With MACE-MPA-0 (machine-learned potential), we obtain for Ga2PN in P-4m2 (at 4 GPa) a min. optical phonon freq. at Γ (imag. as negative) of 107.0 cm^-1.
With DFT (LDA), we obtain for Ta2SbVO10 in Pm, #6 (pressure: 20 GPa) an a of 5.980 Å, a lattice constant b of 3.584 Å, a c of 6.909 Å, a mass per unit volume of 7.815 g/cc, an average nearest-neighbor distance ⟨d_NN⟩ of 1.855 Å and a shortest O nearest-neighbour distance of 1.767 Å.
Calculations on GeSe2 in P-3m1, #164 with LDA (VWN) yield a mean density of states in a window of roughly ±0.2 eV centred on E_F of 0.343 states/eV per atom and an average band velocity magnitude at E_F of 3.431 10⁵ m/s.
With DFT-PBEsol, we obtain for the Hf-Mn-Ga compound HfMnGa2 in Cmmm, #65 a magnetization M of 0.60 μB/atom.
Calculations on GaAl2P3 in Cmc21 (Cmc21 order with 44% unlike pairs) with HSE06@PBE yield a calculated bandgap of 2.49 eV.
Calculations on NbRu in P63/mmc with DFT-PBEsol yield a mean density of states in a window of roughly ±0.2 eV centred on E_F of 0.759 states/eV per atom and an average band velocity magnitude at E_F of 5.044 10⁵ m/s.
With DFT (LDA), we obtain for the Ta-Mo-Hg compound Ta2MoHg in Fm-3m, #225 (pressure: 8 GPa) (remark: doubtful) a density of states at the Fermi energy of 0.295 states/eV per atom and an average band velocity magnitude at E_F of 2.524 10⁵ m/s.
With PBE+D3, we obtain for rock-salt InTe (pressure: 1.5 GPa) a mean density of states in a window of roughly ±0.2 eV centred on E_F of 0.458 states/eV per atom.
Calculations on the indium gallium selenide InGaSe2 in R3m, #160 (at the lattice parameters of InGaS2) with HSE06@PBE yield a calculated bandgap of 1.29 eV.
With DFT-PBE, we obtain for the zirconium tantalum carbide ZrTa4C5 in R-3m, #166 (-3% biaxial (0001) strain at constant perpendicular cell length) a mean density of states in a window of roughly ±0.2 eV centred on E_F of 0.268 states/eV per atom, a strain energy E_s of 50.44 meV/atom and a mean biaxial stress (tension positive) of -24.82 GPa.
With GW (G₀W₀@PBE), we obtain for scheelite SrWO4 in I41/a (+3.6% uniaxial strain along [001]) a calculated min. direct gap of 6.578 eV.
With optB88-vdW, we obtain for the niobium titanium vanadium silicide NbTiV2Si4 in Pmmm, #47 a calculated bandgap of 0.00 eV.
Calculations on Ruddlesden-Popper Zr2Ba3S7 in I4/mmm, #139 (-1.6% equibiaxial strain in (001)) with DFT-PBE yield a strain component in the direction normal to (001) of 0.961 %.
Calculations on AlBP2 in P3m1, #156 with rVV10 yield an atomic volume of 15.4 Å3/atom.
Calculations on In4SiO8 in C2/m, #12 with MACE-MPA-0 (machine-learned potential) yield a B_0 of 97 GPa.
With DFT-PBEsol, we obtain for CuPt-ordered In2SbAs (+2.4% equibiaxial strain in (0001)) a strain energy E_s of 10.33 meV/atom and a mean biaxial stress (tension positive) of 2.124 GPa.
Calculations on Pb3SiC2 in P3m1, #156 with DFT (LDA) yield a mean density of states in a window of roughly ±0.2 eV centred on E_F of 0.303 states/eV per atom.
Calculations on CSi2 in P3m1, #156 with WC yield a calculated bandgap of 0.00 eV.
Calculations on V2S3Se in P-6m2, #187 (+3% biaxial (0001) strain at constant perpendicular cell length) with PBE+D3(BJ) yield an average nearest-neighbor distance ⟨d_NN⟩ of 2.407 Å, a shortest S nearest-neighbour distance of 2.382 Å and a longest S bond length in the first coordination shell of 2.385 Å.
Calculations on Na2GeS3 in Cmc21, #36 with DFT-PBEsol yield an electron band mass of 0.42 mₑ.
Measurements on AlN (F-43m) find a smallest direct gap of 5.93 eV (film, spectroscopic ellipsometry). Calculations on AlN in P63/mmc (at 1.5 GPa) with GW (G₀W₀@PBEsol) yield a calculated min. direct gap of 4.007 eV.
Calculations on the tantalum iodide TaI4 in P4/mcc, #124 with DFT-PBEsol yield a ΔE_f of -0.59 eV/atom.
Calculations on the ruthenium silicide RuSi2 in Fm-3m, #225 (at the lattice parameters of CoSi2) with RPBE yield a mean density of states in a window of roughly ±0.2 eV centred on E_F of 0.613 states/eV per atom and an average band velocity magnitude at E_F of 6.436 10⁵ m/s.
Experiment gives FePd3 (Pm-3m) a saturation moment per atom of 1.147 μB (experimental moment per unit cell). Calculations on L12 FePd3 in Pm-3m, #221 with SCAN yield a magnetization M of 1.12 μB/atom.